DFT results

zinc-blende CdS (space group F-43m, #216) by DFT (r2SCAN) -> largest normal-mode wavenumber at the simulation cell's Brillouin-zone center 286.4 cm-1
Ca3NbSn2O9 (space group P-3m1) by MACE-MPA-0 (machine-learned potential) -> lowest zone-centre optic mode frequency (negative when imaginary) -188.9 cm-1
CdZnSi2As4 (space group I-4) by DFT (PBEsol) -> lowest zone-centre optic mode frequency (negative when imaginary) 56.26 cm-1
Na2MgSnSe4 (space group I-4), at 1 GPa by DFT (r2SCAN) (remark: without LO-TO splitting) -> ω_max(Γ) 314 cm-1
La2NiC2 (space group I4/mmm, #139) by DFT (r2SCAN) -> ρ 6.373 g/cm3, mean NN distance 2.130 Å, lattice parameter a 3.895 Å, lattice constant c 12.38 Å, C-site bond distance averaged over the first neighbor shell 1.800 Å
β-cristobalite SiO2 (space group I-42d) by DFT (r2SCAN) -> atomic volume 15.0 Å³/atom [expt.: SiO2 (P3121): volume 12.62 Å³/atom (diffraction)]
CoP (space group Pnma) by DFT (r2SCAN) -> atomic volume 11.2 Å³/atom [expt.: volume 11.66 Å³/atom (diffraction)]
ScInSb2Te6 (space group R3m, #160) by BEEF-vdW -> electronic density of states near the Fermi level (within about 0.2 eV) 0.193 states/eV per atom
Mg4Au2In (space group R-3m, #166) by DFT (r2SCAN) -> electronic density of states near the Fermi level (within about 0.2 eV) 0.326 states/eV per atom
Cd2MgSe3 (space group Imm2) by DFT (r2SCAN) (remark: without LO-TO splitting) -> ω_max(Γ) 279 cm-1
SrMn2Cl6 (space group P-31m, #162) by DFT (PBEsol) (remark: without LO-TO splitting) -> ω_max(Γ) 254 cm-1
MgZn2SeTeS (space group Cm, #8) by DFT (PBEsol) -> atomic volume 24.2 Å³/atom
KCaBiI6 (space group P312, #149), -0.8% biaxial strain parallel to (0001) by DFT (r2SCAN) -> lattice parameter a 7.917 Å, lattice constant c 7.726 Å, ρ 4.156 g/cm3, mean NN distance 3.148 Å, minimum distance from Bi to its nearest neighbors 3.097 Å, largest Bi–ligand distance in the first coordination shell 3.097 Å
alpha-B (space group R-3m, #166), under uniaxial strain of -1.5% in the [11-20] direction by rMS-RPBEl -> energy difference ΔE with respect to the unstrained lattice 2.454 meV/atom, uniaxial stress (tension positive) -7.113 GPa
ScZr3Al2 (space group P-4m2, #115), in the ScZr3Sn2 lattice by DFT (r2SCAN) -> out-of-plane (c-axis) ρλ product 34.18 10⁻¹⁶ Ω m²
In3Ga4P6As (space group R3m), -1.5% biaxial strain in the (0001) plane by hybrid DFT (HSE06) -> computed bandgap 1.61 eV